First-principles data

At the DD-r2SCANH level, Fe_Ti (site 2 of 2) in HfTi2SiO8 (space group Cmm2) (substitution level 1/4) (remark: doubtful: the moment doesn't fit the electron count, so bands are partly filled on this k-mesh) shows a calculated widest gap in the density of states around E_F of 0.843 eV, a calculated ε(lowest unoccupied) − ε(highest occupied) of 0.000 eV, a net spin magnetisation per cell of 3 μ_B and a highest spin magnetic moment among all atomic sites of 2.935 μ_B. At the r2SCAN level, P_O (2-fold site) in NaCdVO4 (space group Cmcm) (substitution level 1/16) (remark: doubtful) shows a calculated widest gap in the density of states around E_F of 1.122 eV. At the HISS+SOC level, Pb5Sn3SSe7 (space group Pm) (remark: doubtful: the k-points may have missed a band edge, or a crossing of bands) shows a calculated widest gap in the density of states around E_F of 0.319 eV and a calculated ε(lowest unoccupied) − ε(highest occupied) of 0.319 eV. At the r2SCAN level, Ti_Cu in chalcopyrite CuBS2 (substitution level 1/10) shows a calculated widest gap in the density of states around E_F of 0.855 eV and a calculated ε(lowest unoccupied) − ε(highest occupied) of 0.000 eV. In the lab, undoped CuBS2 (I-42d) shows a band gap of 3.61 eV (powder, UV-Vis diffuse reflectance). At the r2SCAN+rVV10 level, Sn_In (site 3 of 3) in Sc4In3N7 (space group Imm2) (substitution level 1/6) shows a calculated widest gap in the density of states around E_F of 1.602 eV and a calculated ε(lowest unoccupied) − ε(highest occupied) of 0.000 eV. At the PBEsol level, Tl_i^× in CsNaTlBi (space group R3m) (32-atom host supercell) shows a calculated widest gap in the density of states around E_F of 0.460 eV and a calculated ε(lowest unoccupied) − ε(highest occupied) of 0.000 eV. At the PBE0 level, Ga_Mg (site 1 of 2) in high-pressure clinoenstatite (MgSiO3) (space group C2/c) (substitution level 1/12) shows a calculated widest gap in the density of states around E_F of 4.313 eV, a calculated ε(lowest unoccupied) − ε(highest occupied) of 2.117 eV, a net spin magnetisation per cell of 1 μ_B and a highest spin magnetic moment among all atomic sites of 0.273 μ_B. In the lab, undoped MgSiO3 (enstatite, Pbca) shows a band gap of 8.8 eV (300 K, normal-incidence specular reflectance). According to HSE06, Te_S in RbSnSe2S (space group P-1) (25% Te-doped) has a calculated widest gap in the density of states around E_F of 2.009 eV and a calculated ε(lowest unoccupied) − ε(highest occupied) of 2.009 eV. According to HSE06, a boron substitutional on copper in tetragonal SrCu<sub>2</sub>O<sub>2</sub> (space group I4<sub>1</sub>/amd, #141) (dopant: B, 12.5%) has a calculated widest gap in the density of states around E_F of 2.149 eV and a calculated ε(lowest unoccupied) − ε(highest occupied) of 2.149 eV. In experiments on SrCu2O2 (I41/amd), the optical gap is 3.34 eV (at an unstated temperature, by spectroscopic ellipsometry, on a polycrystal). According to PBEsol, Cl_O (site 1 of 2) in tavorite FeSO4F (space group C2/c) (substitution level 1/16) (remark: not the ground state) has a calculated widest gap in the density of states around E_F of 0.481 eV and a calculated ε(lowest unoccupied) − ε(highest occupied) of 0.000 eV. At the r2SCAN level, Pb5SnS2Te4 (space group Pm) shows a calculated widest gap in the density of states around E_F of 0.704 eV and a calculated ε(lowest unoccupied) − ε(highest occupied) of 0.704 eV. At the r2SCANh level, Cr substituting for Al in ZnAl2O4 spinel (space group Fd-3m) (1 in 8) shows a calculated widest gap in the density of states around E_F of 4.868 eV, a calculated ε(lowest unoccupied) − ε(highest occupied) of 4.868 eV, a net spin magnetisation per cell of 3 μ_B and a highest spin magnetic moment among all atomic sites of 2.595 μ_B.